HSE06 predicts that Ti2IrN (R-3m) has a V/N of 12.2 Å³/atom. HSE06 predicts that CsBaBr<sub>3</sub> (I4/mcm) has a V/N of 46.8 Å³/atom. HSE06 gives W<sub>6</sub>MoRh (Cmmm) a V/N of 15.5 Å³/atom. r2SCAN+SOC predicts that Ca<sub>8</sub>SnGeP<sub>2</sub> (I4/mmm) has a V/N of 29.6 Å³/atom. PBEsol gives WMo<sub>8</sub> (I4/mmm) ((100) biaxial strain, ε = +2.4%) a V/N of 15.9 Å³/atom. PET-OMAD-S (machine-learned potential) predicts that strontium metatantalate (C2/m) has a V/N of 14.6 Å³/atom. Measurements on SrTa2O6 (Pnma) find a volume of 13.12 Å³/atom (diffraction). LDA predicts that Al<sub>2</sub>PAs (P-4m2) (-1.2% axial strain in the [001] direction) has a V/N of 21.1 Å³/atom. r2SCAN predicts that Ta2Si (P4/nmm) has a V/N of 16.4 Å³/atom. PBEsol gives palmierite-type barium orthovanadate a V/N of 15.5 Å³/atom. Measurements on Ba3V2O8 (R-3m) find a volume of 15.79 Å³/atom (diffraction). SevenNet-0 (machine-learned potential) gives Be4Te3O (P-43m) a V/N of 17.5 Å³/atom. PET-OMAD-S (machine-learned potential) predicts that Mo2H (C2/m) has a V/N of 10.9 Å³/atom. LDA predicts that LaSiAl<sub>3</sub> (I4mm) has a V/N of 19.3 Å³/atom. AM05 predicts that Li<sub>4</sub>HgN<sub>2</sub> (R-3m) has a V/N of 11.1 Å³/atom. PET-OMAD-S (machine-learned potential) predicts that LiSeSbS (Pm) has a V/N of 22.0 Å³/atom. r2SCAN+D3(BJ) gives ZrMoN<sub>2</sub> (Pmmn) a V/N of 10.9 Å³/atom. mBEEF gives Mg<sub>2</sub>HfZn<sub>3</sub> (P4/mmm) a V/N of 17.2 Å³/atom.